When ordered Ge₂.₅Si₀.₅N₄ (#166) (biaxial ε∥ = +2.25%, (112̄0) plane) is calculated with HSE06@PBE, the theoretical band gap is 2.66 eV.
When Al2S3 (R-3) is calculated with r²SCAN, the theoretical band gap is 2.71 eV. In experiments on Al2S3 (P61), the band gap is 4.1 eV.
We ran GGA-PBE on ordered ZnS₀.₅Te₀.₅ (#115) (-3% biaxial (001) strain at constant perpendicular cell length) and found that its theoretical band gap is 0.96 eV. When unstrained ZnS0.5Te0.5 (alloy) is measured, the band gap is 2.36 eV.
We ran HSE06@PBE on rock-salt AgCl (#225) (biaxial ε∥ = -1%, (111) plane) and found that its theoretical band gap is 2.34 eV. Experimentally, unstrained AgCl (Fm-3m) has a band gap of 3.0 eV.
When AlInGa2O6 (R3) is calculated with GGA-PBEsol, the theoretical band gap is 2.61 eV.
When pyrochlore La₂O₇Ti₂ (uniaxial strain ∥ [110]: +1.5%) is calculated with DFT-LDA, the theoretical band gap is 2.70 eV. Experimentally, unstrained La2O7Ti2 (monoclinic perovskite, P21) has a band gap of 3.8 eV.
When HfN₄WZr₂ (#156) (4.5 GPa) is calculated with GGA-PBEsol, the theoretical band gap is 0.00 eV.
When Pb2Si3C3Sn2 (R3m) is calculated with r²SCAN, the theoretical band gap is 0.00 eV.
When 2H-Si₀.₅Ge₀.₅ (+3.6% biaxial (0001) strain at constant perpendicular cell length) is calculated with HSE, the theoretical band gap is 0.50 eV. Experimentally, Si0.5Ge0.5 (alloy, amorphous) has an optical gap of 1.43 eV (film, hydrogenated a-Si,Ge:H, about 50 at.% Ge, magnetron sputtered, Tauc plot).
When Ta2O5 (C2/m) (-1.5% biaxial strain in the (001) plane, other dimensions held) is calculated with HSE06@PBE, the theoretical band gap is 3.93 eV. Experiment gives unstrained Ta2O5 (Amm2) a band gap of 4.0 eV (powder, diffuse reflectance).
When a two-dimensional (2D) nanosheet of BiSbTe₃ (both in-plane lattice constants changed by +3.2%) is calculated with HSEsol, the theoretical band gap is 0.84 eV.
We ran GGA-PBEsol on CoGeNiSi (#4) (biaxial ε∥ = +1.5%, (010) plane) and found that its theoretical band gap is 0.00 eV.